Calculated properties

Q: What does HSE06 hybrid DFT give for the cubic LiCaCoH6(110) surface in F-43m (slab thickness = 9.4 Å)?
A: The calculated band gap is 4.35 eV.

Q: What does HSE06+D3 give for a sheet of CdI2 in P-3m1 (1 layer)?
A: The calculated band gap is 3.48 eV.
Experiment gives bulk CdI2 (phase not stated) a band gap of 3.5 eV.

Q: What does HSE12s give for a (001) surface slab of Mg3PtPd (t_film ≈ 9 Å, surface ∥ parent {110}_tet, Zn replacing the outermost Mg)?
A: The calculated band gap is 0.00 eV.

Task: estimate the HSE06+D3 result for a freestanding sheet of orthorhombic Sn3ZnO4 in Amm2 (2-layer-thick film).
Answer: calculated band gap 2.05 eV

Task: estimate the DFT-LDA result for the (11-20) surface of NaCd4As3 in R-3m (8.9 Å film).
Answer: calculated band gap 0.00 eV

Task: estimate the HSEsol result for a sheet of Bi4Sb2Se4Te5 in Cm (1 layer).
Answer: calculated band gap 1.03 eV

Q: What does r2SCAN meta-GGA give for rhombohedral TiNb2Mo4Al in R-3m?
A: The calculated band gap is 0.00 eV.

Q: What does GW (G0W0 from r2SCAN) give for the trigonal Li2TiN2(11-20) surface in P-3m1 (slab thickness = 4.6 Å)?
A: The calculated band gap is 2.81 eV.

Q: What does HSE06 hybrid DFT give for the trigonal SrVZnF6(11-20) surface in P312 (slab thickness = 5.4 Å)?
A: The calculated band gap is 2.75 eV.

Task: estimate the HSE06 hybrid DFT result for orthorhombic boron phosphide in Fmm2.
Answer: calculated band gap 0.56 eV
Measurements on BP (zinc blende, F-43m) find a band gap of 2.0 eV.

Task: estimate the WC result for the tetragonal LaCo2As2(101) surface in I4/mmm (slab thickness = 7.5 Å).
Answer: calculated band gap 0.00 eV

Q: What does HSE06 hybrid DFT give for the monoclinic InAlTe3(010) surface in P21/c (slab thickness = 12.2 Å)?
A: The calculated band gap is 1.59 eV.

Task: estimate the DFT (PBEsol) result for rhombohedral SnZrBr6 in R-3.
Answer: calculated band gap 1.58 eV

Task: estimate the HSE06 hybrid DFT result for a (010) surface slab of GaAl2N3 (t_film ≈ 14 Å, surface ∥ parent {110}_cubic).
Answer: calculated band gap 3.73 eV

Task: estimate the HSE06 hybrid DFT result for the orthorhombic Zr2Ni2In(110) surface in Cmmm (slab thickness = 15.0 Å).
Answer: calculated band gap 0.00 eV

Q: What does r2SCAN meta-GGA give for the hexagonal Ru2CoCu(11-20) surface in P-6m2 (slab thickness = 6.5 Å)?
A: The calculated band gap is 0.00 eV.

Q: What does DFT-LDA give for a (11-20) surface slab of KCuTe (approximately 11 Å thick, indexed in the ordered unit cell, with Cs on the outermost K sites)?
A: The calculated band gap is 1.55 eV.

Q: What does HSE12s give for monoclinic HfTaTi2Se8 in Cm?
A: The calculated band gap is 0.00 eV.

Q: What does HSE06+D3(BJ) give for a sheet of Nb2Sn3S10 in C2/m (2 layers) (remark: doubtful: differences from other cells or methods may come from unequal k-meshes, smearings or other settings)?
A: The calculated band gap is 0.43 eV.

Q: What does r2SCAN meta-GGA give for the (100) surface of Sr2BeP2 in Cmc21 (7.9 Å film)?
A: The calculated band gap is 1.17 eV.

Q: What does EV93 give for the anticotunnite magnesium silicide(001) surface (slab thickness = 12.0 Å)?
A: The calculated band gap is 0.00 eV.
Measurements on bulk Mg2Si (Fm-3m) find a band gap of 0.71 eV (polycrystal).

Q: What does r2SCAN+rVV10 give for the (100) surface of CrP2 in C2/m (7.1 Å film)?
A: The calculated band gap is 0.00 eV.

Q: What does HSE06 hybrid DFT give for the (11-20) surface of Ta4AuSiC2 in P-6m2 (7.9 Å film)?
A: The calculated band gap is 0.00 eV.

Q: What does PBEsol+SOC give for a (001) film of CeTeCl (about 8 Å thick, with S for the outermost Te)?
A: The calculated band gap is 0.00 eV.